Computed values

The (11-20) surface of BeGeAs2 (R3m) (film thickness 7.6 Å) was studied in MACE-MPA-0 (machine-learned potential), where its surface energy equals 0.61 J/m². In the lab, Ag2F (P-3m1) shows a volume of 14.56 Å³/atom (diffraction). Within DFT-LDA, silver subfluoride (Ag2F) (P-3m1) is found to have a volume of 13.9 Å³ per atom. When Te (P3121) is measured, the band gap is 0.34 eV (at 10 K, by optical absorption, on a single crystal). Within r2SCAN meta-GGA, the (0001) surface of trigonal tellurium (film thickness 5.9 Å) is found to have a computed smallest direct gap of 0.987 eV. A neutral Sb-on-In antisite (site 4 of 4) in In6SbAs4P (Cm) (36-atom cell, from the pure elements) was studied in SevenNet-l3i5 (machine-learned potential), where its formation energy equals 1.16 eV. Mo4S5Te3 (P3m1) was studied in HSEsol, where its computed gap between filled and empty levels equals 0.104 eV. Within DFT (PBEsol), the (11-20) surface of InGaS3 (R3c) (film thickness 6.4 Å) is found to have an ionization energy of 6.17 eV. The (0 0 1) surface of K2NiF4-type Sr2VO4 (film thickness 6.3 Å) was studied in DFT (PBE), where its work function equals 1.75 eV. The (11-20) surface of potassium nitrate (KNO3) (R3m) (film thickness 11.0 Å) was studied in DFT (PBE), where its ionization energy equals 5.97 eV. Within DFT-LDA, the (1 0 0) surface of Ag2GeS3 (Cmc21) (film thickness 5.8 Å) is found to have an electron affinity of 4.48 eV. A Se-on-As substitution (site 3 of 5) in Al8P3As5 (Cm) (on 1 of 10 sublattice sites) was studied in DFT (PBEsol) (remark: doubtful), where its net spin moment of the cell equals 0.000 μB and its largest spin moment on one atom equals 0.000 μB. BAlAsSb (R3m) was studied in MACE-MPA-0 (machine-learned potential), where its formation energy equals 0.04 eV per atom. Within DFT-LDA, a neutral Fe monovacancy in FePt4Ni3 (P-4m2) (32-atom host supercell) is found to have a density of states within about 0.4 eV of the Fermi level of 1.368 states/eV per atom, a spin polarisation near the Fermi level of -18.06 % and a largest spin moment on one atom of 2.843 μB.